First-principles data

Compound & Space group & measured & Theory & Average volume per atom [Å³/atom] \\
\hline
C$_{13}$H$_{18}$O$_{6}$ & C2 & - & r2SCAN+rVV10 & 8 \\
Zr$_{6}$Co$_{2}$Ni & Immm & - & r2SCAN & 19 \\
MnNi$_{12}$In$_{3}$ & P4/mmm & - & r2SCAN & 12 \\
Ca$_{2}$Pt$_{3}$AgSn$_{4}$ & P$\bar{4}$m2 & - & r2SCAN & 23 \\
BaAuIn & P$\bar{6}$m2 & - & r2SCAN & 31 \\
SrPt$_{2}$Zn$_{2}$ & I4/mmm & - & r2SCAN & 20 \\
HfTi$_{2}$InB & P4/mmm & - & r2SCAN & 17 \\
Sr2GaBiAs & P21/m & - & r2SCAN+rVV10 & 32 \\
ScGa & Cmmm & ScGa (Cmcm): volume = 19.98 Å³/atom (diffraction) & r2SCAN & 19 \\
NbNiRhIn & F-43m & - & r2SCAN & 16 \\
Zr$_{2}$AuB$_{2}$ & Cmmm & - & r2SCAN & 14 \\
La$_{2}$RhSn$_{8}$ & P4/mmm & - & r2SCAN & 26 \\
Y$_{3}$TeO$_{7}$ & Cmcm & - & r2SCAN & 14 \\
LiTlS$_{2}$ & I$\bar{4}$2d & - & r2SCAN & 24 \\
BiGaCl & P$\bar{1}$ & - & r2SCAN+rVV10 & 30 \\
Sr$_{2}$ZrNbO$_{6}$ & Fm$\bar{3}$m & - & r2SCAN & 14 \\
PrSI & R$\bar{3}$m & - & r2SCAN+rVV10 & 34 \\
MnCoZn & P3m1 & - & r2SCAN & 13 \\
MnPtPuO$_{6}$ & C2/c & - & r2SCAN+U & 12 \\
BaFeRhP$_{2}$ & I$\bar{4}$m2 & - & r2SCAN & 20 \\
AgCrSe$_{2}$ & P$\bar{3}$m1 & AgCrSe2 (R3m): volume = 20.74 Å³/atom (300 K, diffraction) & r2SCAN & 20 \\
LuAlO$_{3}$ & Cmcm & - & r2SCAN & 12 \\
Ba$_{4}$SiAt$_{4}$ & C2/m & - & r2SCAN+rVV10 & 48 \\
K$_{2}$Sr$_{2}$UO$_{6}$ & C2/m & - & r2SCAN & 19 \\
NaIrIn3 & Cmmm & - & r2SCAN & 22 \\
Ni3VSe2S2 & Cmm2 & - & r2SCAN & 19 \\
Li4BiMnO6 & C2 & - & r2SCAN+U & 10 \\
Co$_{3}$Pt & Imm2 & - & r2SCAN & 12 \\
C$_{5}$H$_{4}$N$_{4}$O & P2$_{1}$/c & volume = 10.12 Å³/atom (292 K, diffraction) & r2SCAN+rVV10 & 9 \\
Ca$_{3}$Cu$_{3}$Zn & Cmcm & - & r2SCAN & 22 \\
Cu$_{2}$ZnO$_{3}$ & Pmmn & - & r2SCAN & 10 \\
Ga2Al2Sn & P4/mbm & - & r2SCAN & 19 \\